Calculated properties

Nb8Ag (I4/mmm, no. 139), -1% biaxial strain in the (001) plane by DFT (r2SCAN) → average volume per atom 17.8 Å³ per atom
VSnO4 (Cmmm, no. 65) by r2SCAN+D3(BJ)-ATM → average volume per atom 10.9 Å³ per atom
Mg2Zn3Al (R-3m, no. 166), -1.6% biaxial strain in the (0001) plane by N12 → average volume per atom 16.5 Å³ per atom
Cs2SrSn2Se4 (C2/m, no. 12) by DFT-PBEsol → average volume per atom 33.9 Å³ per atom
Ba2NiPt2 (P-3m1) by PET-OMat-S (machine-learned potential) → average volume per atom 32.5 Å³ per atom
SnO2 (Ibam, no. 72) by r2SCAN+D3(BJ) → average volume per atom 16.9 Å³ per atom; vs experimental value: SnO2 (P42/mnm): volume = 11.91 Å³/atom (diffraction)
CsSrAs (P4/nmm, no. 129) by DFT-PBEsol → average volume per atom 40.0 Å³ per atom
Pb3Sn2Se2Te3 (Imm2, no. 44) by PET-MAD-S 1.6 (machine-learned potential) → average volume per atom 32.0 Å³ per atom
LaCu2Al (R-3m) by hybrid DFT (HSE06) → average volume per atom 20.1 Å³ per atom
Mg3Mn3Se4Te2 (P3m1, no. 156) by DFT (r2SCAN) (remark: not the ground state) → average volume per atom 28.2 Å³ per atom
CaCdAl8O14 (C2, no. 5) by mBEEF → average volume per atom 12.4 Å³ per atom
SrPt2Ag3 (P6/mmm) by DFT-PBEsol → average volume per atom 19.6 Å³ per atom
La6P4TeSe (C2/m, no. 12) by hybrid DFT (HSE06) → average volume per atom 28.6 Å³ per atom
Sr2Au3Pb (R-3m, no. 166) by HISS → average volume per atom 25.2 Å³ per atom
Cs6H4IBr (C2/m, no. 12) by optB88-vdW → average volume per atom 37.9 Å³ per atom
Cr2Mn3Al (P4/mmm, no. 123), at 10 GPa by rSCAN → average volume per atom 10.8 Å³ per atom
Lu2AsBi (R-3m), +2.4% biaxial strain in the (0001) plane by r2SCAN+SOC → average volume per atom 26.7 Å³ per atom
RbIn2BiI6 (R3, no. 146) by vdW-DF3-opt2 → average volume per atom 47.3 Å³ per atom
NiZnSi (P42/mmc, no. 131) by SCAN → average volume per atom 13.6 Å³ per atom
AlB4P3As2 (R3m, no. 160), at 6 GPa by GFN1-xTB (tight binding) → average volume per atom 13.5 Å³ per atom
SiO2 (C2, no. 5), -1.6% biaxial strain in the (010) plane by non-SCC DFTB (tight binding) → average volume per atom 13.8 Å³ per atom; vs experimental value: unstrained SiO2 (P3221): volume = 12.56 Å³/atom (298 K, diffraction)
CaSiO3 (P212121, no. 19) by rigid-ion Morse (force field) (remark: doubtful: it relaxed to a cell whose proportions differ from the given one's by over 8%) → average volume per atom 13.4 Å³ per atom; vs experimental value: CaSiO3 (P-1): volume = 13.36 Å³/atom (diffraction)
RbN3 (P4/mmm, no. 123) by DFT-PBEsol → average volume per atom 19.2 Å³ per atom
Pt2AgAu (P2/m, no. 10), +1% biaxial strain in the (001) plane by rev-vdW-DF2 → average volume per atom 16.3 Å³ per atom
LiYS2 (R-3m, no. 166) by DFT-PBEsol → average volume per atom 19.6 Å³ per atom
Sc2InN3 (Immm, no. 71), at 15 GPa by PET-OMat-S (machine-learned potential) → average volume per atom 11.2 Å³ per atom
ordered In0.5Al0.5P (I-42d, no. 122), -3% biaxial strain in the (001) plane by DFT (LDA) → average volume per atom 21.6 Å³ per atom
Sr3CuAg2As3 (R32) by DFT-PBEsol → average volume per atom 23.6 Å³ per atom
ZrTaMo2 (Fm-3m) by DFT (LDA) → average volume per atom 16.6 Å³ per atom
YRuCu (Imma, no. 74), +1% biaxial strain in the (001) plane by PET-OMat-S (machine-learned potential) → average volume per atom 17.3 Å³ per atom
LaNiAl4Ge2 (R-3m) by HSE12 → average volume per atom 19.4 Å³ per atom
10H-ZnS, +0.75% biaxial strain in the (11-20) plane by DFT (r2SCAN) → average volume per atom 19.7 Å³ per atom; vs experimental value: unstrained ZnS (10-layer polytype, P63mc): volume = 19.76 Å³/atom (diffraction)